compound; symmetry; case; theory; remark; result; measured
Ag3Li2KO6; C2/m, monoclinic; -; MACE-MPA-0 (machine-learned potential); -; formation energy -0.78 eV/atom; -
Ti2CrIr2CuGa2; P-4m2; -; DFT (PBEsol); -; formation energy -0.55 eV/atom; -
ordered Mg2SI1.5Br0.5; Cm, monoclinic; -; PET-OMat-S+D3(BJ) (machine-learned potential); -; "Voigt–Reuss–Hill shear modulus 14.67 GPa; Young's modulus (Voigt–Reuss–Hill average) 37.70 GPa; isotropic Poisson ratio (VRH) 0.284"; -
barium nickelate (BaNiO3); P6_3mc, hexagonal; under biaxial strain of +2.25% in the (0001) plane, other dimensions fixed; DFT (PBEsol); -; "mean nearest-neighbor separation 2.067 Å; minimum first-shell coordination distance d_min of Ni 1.873 Å; longest Ni–neighbour distance in the first coordination sphere 1.877 Å"; -
BiSc5Se6Te3; P3m1; -; r2SCAN+D3(BJ); -; conduction-band effective mass 1.13 m_0; -
ordered WSe1.25S0.75; Cm, monoclinic; -0.75% strain applied along the [010] axis; r2SCAN+D3(BJ); -; "cell parameter a 26.35 Å; unit-cell parameter b 3.225 Å; c 5.628 Å; theoretical density 8.697 g/cm^3; mean nearest-neighbor separation 2.454 Å; minimum first-shell coordination distance d_min of S 2.400 Å"; -
H4GeNI3; R3, rhombohedral; -; SevenNet-0+D3(BJ) (machine-learned potential); "doubtful: it relaxed to a cell whose proportions differ from the given one's by over 8%; without LO-TO splitting"; top zone-centre optical mode 3170 cm-1; -
lead sulfide (PbS); R3m, rhombohedral; -; DFT (PBEsol); -; mh* (harmonic average over directions) 0.604 m_0; PbS (Fm-3m): hole mass 0.1 m_e
AlMn4Ti; F-43m, cubic; (111) biaxial strain, ε = -4.5%; DFT (r2SCAN); -; "reflectance R at λ = 589 nm 67.68 %; refractive index n (λ = 193 nm) 1.065"; -
Sc2SbSe; R-3m, rhombohedral; -; MACE-MPA-0 (machine-learned potential); without LO-TO splitting; top zone-centre optical mode 182 cm-1; -
carbon dioxide (CO2); Pa-3, cubic; -; DSH; -; calculated minimum direct band gap 12.32 eV; -
SnCdCu2S3Se; Cc, monoclinic; -; hybrid DFT (HSE06); -; calculated electronic band gap 0.00 eV; -
Ca4SbS2Cl; I4/mmm; -; DFT (PBEsol); -; formation energy -1.82 eV/atom; -
As2SnTeSe4; P1, triclinic; -; DFT (PBEsol); doubtful; conduction-band effective mass 0.57 m_0; -
ordered Cd0.125Hg0.375Zn0.5Se; P3m1, trigonal; (10-10) biaxial strain, ε = +0.8%; DFT (PBEsol); -; atomic volume 25.6 Å³/atom; -
W3Se2Te4; P-6m2; -; HISS; -; calculated minimum direct band gap 0.685 eV; -
ZrLaNO2; Pmma, orthorhombic; -; DFT (PBEsol); -; calculated minimum direct band gap 1.311 eV; ZrLaNO2 (Pnma): band gap 2.8 eV
Ga2Al3N5; C2/m; -; evGW0@r2SCAN; -; calculated electronic band gap 4.25 eV; Ga2Al3N5 (alloy, P63mc): band gap 5.0 eV (film, 10 K, band-edge photoluminescence peak)
Nb2S5; Pmma, orthorhombic; -; DFT (PBEsol); -; formation energy -0.60 eV/atom; -
Ni2NpSi2; I4/mmm, tetragonal; -; DFT (PBEsol); -; "mean density of states in a window of roughly ±0.4 eV centred on EF 1.672 states/eV per atom; maximum spin magnetic moment on a single atom 3.220 μ_B"; -
orthorhombic AgCNS; Pnnm, orthorhombic; -; DFT (PBEsol); -; mh* (harmonic average over directions) 0.772 m_0; -
Np; P4/nmm; +1.2% biaxial strain in the (001) plane; DFT (r2SCAN); -; "mean density of states in a window of roughly ±0.2 eV centred on EF 2.016 states/eV per atom; average band velocity magnitude at EF 2.176 10⁵ m/s; elastic strain energy 9.120 meV/atom; average in-plane stress (σxx + σyy)/2 (tensile > 0) 6.174 GPa"; -
NbHf3C3N; Amm2, orthorhombic; keeping the Hf3ZrC3N lattice; DFT (r2SCAN); -; mean density of states in a window of roughly ±0.2 eV centred on EF 0.268 states/eV per atom; -
Ga4CdSb4Se; R3m, rhombohedral; (0001) biaxial strain, ε = +1.6%; hybrid DFT (HSE06); -; calculated electronic band gap 0.66 eV; -